First-principles data

r2SCAN run on low-temperature monoclinic BaBiO₃ [P2₁/c] finished: volume = 16.6 Å³/atom; vs experiment: volume 16.36 Å³/atom (diffraction)
r2SCAN run on Dy₆Ge₂SiS₁₄ [P3] finished: volume = 21.0 Å³/atom
r2SCAN+rVV10 run on Hg₆SiAs₂S₂F₆ [R3m] finished: volume = 19.6 Å³/atom
HSE06 run on La₃Sc₅O₁₂ [Pm] finished: volume = 12.8 Å³/atom
r2SCANh run on Sr₈AuSn₇O₂₄ [P-1] finished: volume = 13.2 Å³/atom
r2SCAN+rVV10 run on BaBi3 [Pm-3m] finished: volume = 33.4 Å³/atom
r2SCAN run on Na3AlO3 [C2/m] finished: volume = 12.9 Å³/atom
r2SCAN run on NiCu2Ag3Al2 [P4/nmm] finished: volume = 14.0 Å³/atom
r2SCAN run on La47MgNi15O [Cm] finished: volume = 30.2 Å³/atom
r2SCAN+rVV10 run on Ba3As14 [R-3m] finished: volume = 38.7 Å³/atom; vs experiment: Ba3As14 (P21/c): volume 27.58 Å³/atom (diffraction)
PBEsol run on PbSn₃(PO₄)₄ [P2₁] finished: volume = 13.3 Å³/atom
r2SCAN run on HfTaCN [P6₃mc] finished: volume = 11.4 Å³/atom